Simulation summary

Formula; Symmetry; System; Theory; Result; measured
rhombohedral Bi1 Ge1 Sb1 Se4; R3m, no. 160; -; r2SCAN+rVV10; "min. optical phonon freq. -5 1/cm; highest Γ-point phonon frequency including LO–TO splitting 204 1/cm"; -
hexagonal Mg1 Pd1 Sn1; P63mc, no. 186; -; r2SCAN; heat of formation -0.5 eV/atom; -
monoclinic I1 K1 O3; Pc, no. 7; -; r2SCAN+rVV10; D_calc 4.14 g/cc; I1 K1 O3 (triclinic, P1): density = 3.89 g/cm³
hexagonal Pt2 Si1; P-62m, no. 189; -; r2SCAN; theoretical Eg 0.0 eV; -
RbZr3C2O2; P63/mmc; wavelength: 633, thickness: 10; PBEsol, for the best-conducting or the mean polarisation; "lowest plasmon resonance energy (max-conductivity or avg. polarization) 1.26 eV; photon energy for an interband contribution of 1 to the imaginary permittivity (light polarized along the best-conducting direction or polarization-averaged) 1.36 eV"; -
tetragonal Al1 Ga4 Ge1 Sb4; I-4, no. 82; -; PBEsol, at 300 K with vibrations; finite-temperature volume V at 300 K (DFT-PBEsol, vibrations included) 27.60 A^3/atom; -
AgCd2AlSe4; I-42m; -; HSE06; theoretical smallest direct gap 1.85 eV; -
rhombohedral As2 Sn2 Sr1; R-3m, no. 166; -; PBE; net magnetization 0.0 Bohr magnetons per atom; -
anti-Ruddlesden-Popper Ca4Sb2O; I4/mmm, no. 139; -; r2SCAN+rVV10; εs 22; -
orthorhombic Mn2 Ni1 V3; Cmcm, no. 63; element: Ni; a learned potential, harmonic, on a structure that the potential relaxed and DFT didn't; "frequency of the softest zone-centre optic mode with a machine-learning interatomic potential (negative when imaginary) 79 1/cm; MLIP highest zone-center phonon frequency without the non-analytical correction 320 1/cm; lowest vibrational wavenumber among modes that double the unit cell (machine-learned force field, negative when imaginary) 56 1/cm; largest imaginary phonon frequency from a machine-learning potential (given as negative, 0 if none) 0 1/cm; phonon ω_max (MLIP) 333 1/cm; first moment of the normalised phonon DOS from a machine-learned potential 215 1/cm"; -
NH4BeF3; P21/c; -; r2SCAN+D3; mean atomic volume 8 A^3/atom; NH4BeF3 (Pc): volume = 9.49 Å³/atom (diffraction)
Y3Ge3Si2; P-62m; -; r2SCAN; net magnetization 0.0 Bohr magnetons per atom; -
natisite-type Na2TiGeO5; -; -; r2SCAN; εs 11; -
cubic Cl6 Cs2 Na1 Rh1; Fm-3m, no. 225; -; the Bethe-Salpeter equation (on r2SCAN's bands); "Eb^BSE (lowest singlet exciton) 2.059 eV; energy spacing from the lowest singlet exciton (S1) to the first nondark one 1828 meV; ΔEST 416.5 meV"; -
tetragonal Hf2 N3 Rb1; I4/mmm, no. 139; -; r2SCAN; CBM effective mass 0.32 m_e; -
monoclinic Zn(HCO2)2; P21/c, no. 14; -; r2SCAN; "D_calc 2.86 g/cc; energy of cohesion 4.70 eV/atom"; -